orthorhombic BaSiO3 | DFT-HSE06 | theoretical bandgap 6.38 eV
Ti2HfO6 in Fddd | r2SCAN+rVV10 | shear modulus G 56 GPa | tensile modulus 154 GPa
monoclinic CoSb2 in P2_1/c, treated as non-magnetic | DFT-r2SCAN | theoretical bandgap 0.00 eV; vs observed: CoSb2 (P21/c): band gap = 0.17 eV (thermal gap)
V3Ni10Al in C2/m | DFT-r2SCAN | K_0 221 GPa
Sn4AuNi8Te8 in P6_3/mmc, (0001) face | the study of adsorption in HSE06 (starting from r2SCAN's structures) | ΔE_ads(COOH) at the HSE06 level -0.47 eV | ΔE_ads(HCOO) at the HSE06 level -0.25 eV | ΔE_ad(COOH) − ΔE_ad(HCOO) from hybrid DFT (HSE06) -0.22 eV
GeS in R-3 | DFT-HSE06 | theoretical minimum direct band gap 1.56 eV | theoretical band gap with SOC 1.05 eV; vs observed: GeS (Pnma): smallest direct gap = 1.59 eV (single crystal, 295 K, photoreflectance), band gap = 1.59 eV (single crystal, room-temperature absorption)
KBaZrTaO6 in P4/nmm, elements: metals | DFT-r2SCAN | lowest E_f (antisite pair) 0.15 eV
SnCa3O in P6_3/mmc | DFT-HSE06 | cell volume per atom 23.1 Å^3/atom; vs observed: SnCa3O (Pm-3m): volume = 22.59 Å³/atom (diffraction)